Computed values

At the PET-OMat-S (machine-learned potential) level, strontium manganite (SrMnO3) (space group I4/mcm) shows a volume of 11.7 Å³ per atom. Experimentally, SrMnO3 (P63/mmc) has a volume of 11.64 Å³/atom (diffraction).
At the rVV10 level, WMoTe4 (space group P-6m2) shows a lowest optical phonon at the zone centre (negative if imaginary) of 21.94 cm⁻¹.
At the PBEsol+D3(BJ) level, LuGaO3 (space group P6_3/mmc) shows a volume of 11.8 Å³ per atom.
At the DFT-PBEsol level, molybdenum mononitride (MoN) (space group P6_3/mmc) shows a volume of 9.8 Å³ per atom. In the lab, MoN (P63mc) shows a volume of 10.01 Å³/atom (diffraction).
At the PBE+U level, LiSrNiF6 (space group P-31c) shows a largest spin moment on one atom of 2.340 μB.
At the mBJ level, PZT 50/50 (Pb2ZrTiO6) (space group Pmm2) shows a calculated smallest direct gap of 2.900 eV.
According to DFT-PBE, a two-dimensional structure of ordered CrI0.5Br2.5 (in-plane ε_xx = ε_yy = +2%) (remark: doubtful) has an ionization potential of 6.14 eV.
According to rev-vdW-DF2, CsLi2Cl3 (space group Cmcm) has a mean electron mass of 0.43 electron masses.
At the DFT-PBEsol level, MgZn4SSe4 (space group Imm2) shows a volume of 22.4 Å³ per atom.
At the DFT-PBEsol level, Pb2SnTiO6 (space group Pmm2) shows a lowest optical phonon at the zone centre (negative if imaginary) of -34.82 cm⁻¹, a mean electronic relative permittivity of 6.479 and a long-wavelength refractive index (mean over directions) of 2.545.
According to AM05, Co2NCl (space group P3m1) has a net moment of 0.32 μB per atom.
According to DFT-PBEsol, Hg3Ga (space group P63/mmc) has a density of states within about 0.2 eV of the Fermi level of 0.341 states/eV per atom.
According to optB88-vdW, AgZn3 (space group P-6m2) (+3.6% biaxial strain parallel to (0001)) has a volume of 16.6 Å³ per atom.
At the AM05 level, In2Ga2AlN5 (space group C222_1) ([010] axis strained by +1%, remaining dimensions unchanged) shows a hole mass (harmonic mean over directions) of 0.264 m_e.
According to DFT-r2SCAN, SnPb3Te4 (space group Pm-3m) has a volume of 34.3 Å³ per atom.
According to DFT (LDA), titanium(III) oxychloride (TiOCl) (space group Pmmn) has a volume of 15.2 Å³ per atom. As measured, it has a volume of 17.14 Å³/atom (diffraction).